According to SevenNet-l3i5 (machine-learned potential), O8Si2TaY in I-4m2, tetragonal (-1% uniaxial strain along [100]) has an average volume per atom of 11 A^3/atom.
According to r2SCAN, Cs2O8RbTa in I-42m, tetragonal has an average volume per atom of 18 A^3/atom.
At the MACE-MPA-0 (machine-learned potential) level, AlN in F-43m, cubic shows an average volume per atom of 11 A^3/atom. Experimentally, AlN (P63mc) has a volume of 10.43 Å³/atom (diffraction).
According to PBE, Ba3O9Ti2Zr in Cmmm, orthorhombic (-1.5% uniaxial strain along [100]) has an average volume per atom of 14 A^3/atom.
According to PBEsol, BaGa2H2 in P-3m1, trigonal has an average volume per atom of 17 A^3/atom. As measured, it has a volume of 17.40 Å³/atom (diffraction).
At the PBE+D3(BJ) level, ordered K0.5Li0.5Te in P6_3/mmc, hexagonal (at 1 GPa) shows an average volume per atom of 32 A^3/atom.
According to GFN1-xTB (tight binding), Ti3SiSe8 in C2/m (-0.8% biaxial strain in the (100) plane) has an average volume per atom of 19 A^3/atom.
According to PBEsol, HgLi2SiTe4 in I-42m, tetragonal has an average volume per atom of 30 A^3/atom.
According to PBE, ordered NbW0.5Mo0.5 in Pmm2, orthorhombic (-1% biaxial strain in the (001) plane) has an average volume per atom of 17 A^3/atom.
According to SevenNet-l3i5 (machine-learned potential), AlGaO3 in Cm, monoclinic (+0.75% biaxial strain in the (001) plane) has an average volume per atom of 10 A^3/atom.
At the LDA level, LaLiOS in P4/nmm shows an average volume per atom of 17 A^3/atom.
At the PET-OMat-S (machine-learned potential) level, CoGeNi2Si2 in Pm, monoclinic shows an average volume per atom of 12 A^3/atom.
According to SevenNet-l3i5 (machine-learned potential), ordered Hf0.4Ti0.6O2 in R-3m, rhombohedral has an average volume per atom of 10 A^3/atom.
At the TPSS level, ordered Ge0.5Si0.5O2 in Imm2, orthorhombic shows an average volume per atom of 19 A^3/atom.
At the PBE level, ScVBC in Pmmn shows an average volume per atom of 11 A^3/atom.
At the PET-OMAD-S (machine-learned potential) level, HfMoFe2Sb2 in R3m (+0.5% biaxial strain in the (0001) plane) shows an average volume per atom of 17 A^3/atom.